Calculated properties

formula & symmetry & case & lab value & theory & remark & result \\
\hline
Li4BiMn3O8 & R-3m & - & - & PBE+U & - & mean atomic volume 11 Å^3/atom \\
tetragonal MnAuHf & I4mm, No. 107 & - & - & TM & not the ground state & electronic density of states near the Fermi level (within about 0.4 eV) 0.684 states/eV per atom; highest spin magnetic moment among all atomic sites 3.250 μB \\
trigonal HfSi$_5$C$_3$Ge$_3$ & P3m1, No. 156 & - & - & DFT-PBEsol & - & mean atomic volume 15 Å^3/atom \\
tetragonal In$_3$Pd$_4$La$_2$Si & P-4m2, No. 115 & - & - & SevenNet-0 (machine-learned potential) & - & lowest q = 0 optical phonon frequency ν$_{opt}$ (minus sign if imaginary) -31.30 cm⁻¹ \\
tetragonal InPt$_5$Ge & P4/mmm, No. 123 & +1.5% biaxial strain in the (001) plane, other dimensions held & - & DFT-r2SCAN & - & calculated band gap 0.0 eV \\
Sr2TeSe2 & I4/mmm & at 4 GPa & - & AM05 & - & average electron effective mass 0.31 mₑ \\
UCoGa5 & P4/mmm & - & - & DFT (LDA) & - & highest spin magnetic moment among all atomic sites 1.297 μB \\
orthorhombic Fe$_3$Mn$_{13}$ & Amm2, No. 38 & -2.4% biaxial strain in the (100) plane & - & DFT-PBEsol & doubtful & unit-cell parameter a 7.192 angstrom; unit-cell parameter b 6.705 angstrom; lattice constant c 6.839 angstrom; density ρ 8.879 g/cm³; average distance from each atom to its closest neighbor 2.383 angstrom; shortest Mn–X distance (X in the first shell) 2.377 angstrom \\
rhombohedral CrPbZnMgO$_6$ & R3, No. 146 & - & - & PET-OMat-S (machine-learned potential) & doubtful: this method may have relaxed the cell to another structure than the given one & lowest q = 0 optical phonon frequency ν$_{opt}$ (minus sign if imaginary) -155.9 cm⁻¹ \\
monoclinic MoBa$_3$O$_6$ & C2/m, No. 12 & +6.75% shear strain between [100] and [010] & - & r2SCAN+rVV10 & - & calculated E$_g$ (direct) 2.713 eV \\
bcc Rh & - & - & - & r2SCAN+SOC & - & maximum on-site orbital magnetic moment (absolute value) 0.076 μB; energy relative to fcc 326.3 meV atom⁻¹ \\
monoclinic Zn$_3$Ni$_2$Nb$_2$ & C2/m, No. 12 & -1% uniaxial strain along [010] & - & DFT-PBEsol & - & electronic density of states near the Fermi level (within about 0.2 eV) 0.653 states/eV per atom; strain energy 0.581 meV atom⁻¹; longitudinal stress in uniaxial tension (+) or compression (−) -1.194 GPa \\
cubic AuHf$_3$N & Pm-3m, No. 221 & -1% biaxial strain in the (110) plane & - & rVV10 & - & electronic density of states near the Fermi level (within about 0.2 eV) 0.570 states/eV per atom; strain energy 3.134 meV atom⁻¹; average of the two in-plane principal stresses (tension taken as positive) -2.940 GPa \\
trigonal MoTaCN & P3m1, No. 156 & +1% biaxial strain in the (0001) plane & - & SevenNet-0 (machine-learned potential) & - & mean atomic volume 11 Å^3/atom \\
tetragonal Cu$_2$Ni$_5$Ti & I4/mmm, No. 139 & -1.6% biaxial strain in the (001) plane & - & GAM & doubtful: the average over energy may be far from the value at the Fermi level itself, and can even change the other way & electronic density of states near the Fermi level (within about 0.2 eV) 0.719 states/eV per atom \\
triclinic C$_2$H$_6$N$_{10}$O$_2$ & P-1, No. 2 & - & - & r2SCAN+D4 & doubtful & directional harmonic mean hole mass ⟨1/m$_h$*⟩⁻¹ 4.386 mₑ \\
hexagonal SnZr$_4$C$_2$Se & P-6m2, No. 187 & -2.25% biaxial strain in the (0001) plane, other dimensions held & - & DFT-r2SCAN & - & average distance from each atom to its closest neighbor 2.450 angstrom; shortest Zr–X distance (X in the first shell) 2.295 angstrom; largest Zr–ligand distance in the first coordination shell 2.302 angstrom \\
orthorhombic Ga$_3$ZnTi$_2$ & Cmmm, No. 65 & - & - & MACE-MPA-0 (machine-learned potential) & - & mean atomic volume 15 Å^3/atom \\
tetragonal CrN & I4/mmm, No. 139 & -3% uniaxial strain along [100] & unstrained CrN (Fm-3m): volume = 8.92 Å³/atom (diffraction) & DFT-r2SCAN & - & mean atomic volume 9 Å^3/atom \\
rhombohedral CuCo$_3$TaTi & R3m, No. 160 & - & - & HISS & - & electronic density of states near the Fermi level (within about 0.2 eV) 0.550 states/eV per atom \\
tetragonal SnZnSb$_2$ & I-42d, No. 122 & +0.8% uniaxial strain along [110] & - & HISS & - & mean atomic volume 31 Å^3/atom \\
triclinic C$_{12}$H$_{12}$N$_2$Te$_2$ & P-1, No. 2 & at 2 GPa & - & r2SCAN-L & - & calculated E$_g$ (direct) 1.302 eV \\
monoclinic NbAlCN & C2/m, No. 12 & - & - & MACE-MPA-0 (machine-learned potential) & - & E$_{form}$ -0.5 eV atom⁻¹ \\
cubic WAs$_2$ & Pa-3, No. 205 & - & - & WC & doubtful: it includes the strain energy of another functional's geometry & energy relative to the C2/m phase 678.7 meV atom⁻¹ \\